Computed values

* Mg3VO4 (space group P2/c, No. 13), -1.2% (100) biaxial strain: hybrid DFT (HSE06) (remark: without LO-TO splitting) highest Γ-point phonon frequency 611 cm-1
* Hf2Ti2CN3 (space group Pmmm, No. 47): PBEsol+DMFT maximum long-time d-shell magnetic moment in the paramagnetic phase 0.099 μ_B, maximum instantaneous local moment of a d shell 1.463 μ_B, quasiparticle mass renormalization 1.121
* SnZnS2 (space group P63mc): hybrid DFT (HSE06) calculated band-gap energy 0.99 eV
* W2GeSi3 (space group P4/mmm): PET-OMAD-S (machine-learned potential) frequency of the lowest Γ-point optical mode (negative values denote imaginary frequencies) 124.9 cm-1
* Al3GaN2As2 (space group Amm2, No. 38): DFT (r2SCAN) density of states within about 0.2 eV of the Fermi energy 0.138 states/eV per atom
* BeCdSnSiP4 (space group I-4, No. 82): PET-OMat-S (machine-learned potential) single-crystal elastic constant C44 54.17 GPa, highest zone-center phonon frequency of the computed cell 500.5 cm-1, BeCdSn2P4–BeCdSi2P4 mixing energy (I-4 endmembers as reference) 28.25 meV per atom, Poisson's ratio (Voigt–Reuss–Hill average) 0.259, longitudinal sound speed in the polycrystalline material 5.744 km/s, isotropic aggregate VS 3.275 km/s
* Pd3Pt2AuIn6 (space group Immm): PET-OMat-S (machine-learned potential) GH 25.25 GPa, modulus of elasticity (Hill average) 70.22 GPa, highest zone-center phonon frequency of the computed cell 154.8 cm-1, PdPtIn2–PdAuIn2 mixing energy (Fm-3m endmembers as reference) -1.049 meV per atom, Poisson's ratio (Voigt–Reuss–Hill average) 0.390, longitudinal sound speed in the polycrystalline material 3.437 km/s
* RuO4 (space group C2/c, No. 15), under 1.5 GPa pressure: DD-PBE0 calculated band-gap energy 5.07 eV
* MoCo (space group P4/mmm, No. 123), +1% (001) biaxial strain: PET-OMat-S (machine-learned potential) elastic strain energy 3.313 meV per atom, average in-plane stress (tensile positive) 4.034 GPa
* BaSrMg2Zn4Ge4 (space group C2/m): PET-OMat-S (machine-learned potential) formation energy from the elements -0.33 eV/atom
* Nb3TiMo4 (space group P4/mmm): DFT (r2SCAN) frequency of the lowest Γ-point optical mode (negative values denote imaginary frequencies) 52.42 cm-1
* CuAl2AsTe2 (space group I-4m2, No. 119): DFT-PBEsol single-crystal elastic constant C13 49.35 GPa, single-crystal elastic constant C33 87.50 GPa, single-crystal elastic constant C44 37.55 GPa, Poisson's ratio (Voigt–Reuss–Hill average) 0.300, longitudinal sound speed in the polycrystalline material 4.554 km/s, isotropic aggregate VS 2.435 km/s
* TaAgZnIn (space group P4mm): HISS frequency of the lowest Γ-point optical mode (negative values denote imaginary frequencies) 80.28 cm-1
* Cs2PbZn2S4 (space group C2/m): DFT (r2SCAN) formation energy from the elements -1.09 eV/atom
* orthorhombic perovskite YInO3, +1.5% (001) biaxial strain: hybrid DFT (HSE06) (remark: without LO-TO splitting) highest Γ-point phonon frequency 629 cm-1 [measured: unstrained YInO3 (P63cm): highest zone-centre phonon 611 cm⁻¹ (powder, 295 K, Raman)]
* α-Ga2O3, -2.4% (10-10) biaxial strain: r²SCAN+D3(BJ)-ATM average high-frequency dielectric constant 3.951, zero-frequency electronic refractive index (directional average) 1.988 [measured: Ga2O3 (R-3c): refractive index 2.01 (film, 269 nm, at 633 nm, spectroscopic ellipsometry); unstrained Ga2O3 (α, corundum, R-3c): electronic permittivity 3.69]
* Zr2CoRh (space group P4/mmm, No. 123): DFT (r2SCAN) cell volume per atom 17.1 Å³ per atom
* spinel CdIn2O4 (space group Fd-3m, No. 227), +0.5% uniaxial deformation along [001]: PET-OMat-S (machine-learned potential) cell volume per atom 14.5 Å³ per atom [measured: unstrained CdIn2O4 (Fd-3m): volume 13.75 Å³/atom (diffraction)]
* SrCaCdAsSb (space group Cmc21, No. 36), -2% uniaxial deformation along [100]: hybrid DFT (HSE06) frequency of the lowest Γ-point optical mode (negative values denote imaginary frequencies) 52.49 cm-1
* AgHg2InTe4 (space group I-42m, No. 121): DFT (LDA) cell volume per atom 32.6 Å³ per atom
* TaNb5Ir2 (space group I4/mmm, No. 139): PET-OMat-S (machine-learned potential) frequency of the lowest Γ-point optical mode (negative values denote imaginary frequencies) -58.65 cm-1
* Sc2N (space group P-3m1, No. 164): r²SCAN+rVV10 cell volume per atom 16.2 Å³ per atom
* BaIrSiO6 (space group P312, No. 149): mBEEF formation energy from the elements -2.05 eV/atom
* CuNi2Co3 (space group P4/mmm, No. 123), same cell size and shape as PtNi2Co3: DFT (r2SCAN) frequency of the lowest Γ-point optical mode (negative values denote imaginary frequencies) 95.49 cm-1